Calculated properties

1. hexagonal Sn2InFe3 (P6/mmm, No. 191): r2SCAN meta-GGA volume 18 Å³ per atom
2. MgV2O5 (Cmcm): r2SCAN+U volume 13 Å³ per atom
3. tetragonal Zn8Mg7SrSi16As32 (I-4, No. 82): r2SCANh volume 23 Å³ per atom
4. cubic InPtMg (F-43m, No. 216): r2SCAN meta-GGA volume 21 Å³ per atom
5. trigonal Ta3SeI3Br4 (P3m1, No. 156): rev-vdW-DF2 volume 28 Å³ per atom
6. monoclinic ZnSbO2Cl (P2_1/c, No. 14): r2SCAN+rVV10 volume 19 Å³ per atom
7. orthorhombic In2NiCa (Cmcm, No. 63): r2SCAN meta-GGA volume 21 Å³ per atom
8. monoclinic La3SbO3 (C2/m, No. 12): r2SCAN meta-GGA volume 22 Å³ per atom; vs observed: volume 22.02 Å³/atom (293 K, diffraction)
9. orthorhombic Zr2Se (Pnnm, No. 58): r2SCAN meta-GGA volume 20 Å³ per atom; vs observed: volume 19.91 Å³/atom (diffraction)
10. tetragonal ordered Hg0.5Cd0.5Se (P-42_1m, No. 113): r2SCAN+rVV10 volume 28 Å³ per atom
11. BiVO4 (Pbcn): HSE06 hybrid DFT volume 13 Å³ per atom; vs observed: volume 13.51 Å³/atom (diffraction)
12. monoclinic In31NiTe16S32 (Cm, No. 8): r2SCAN+rVV10 volume 31 Å³ per atom
13. monoclinic ordered In0.75Al0.25N (Cm, No. 8): r2SCAN+rVV10 volume 14 Å³ per atom
14. tetragonal AlNd5Te4 (I4/m, No. 87): r2SCAN+rVV10 volume 32 Å³ per atom
15. cubic VAs (F-43m, No. 216): r2SCAN+rVV10 volume 23 Å³ per atom
16. rhombohedral Ir3Ru4 (R-3m, No. 166): r2SCAN meta-GGA volume 14 Å³ per atom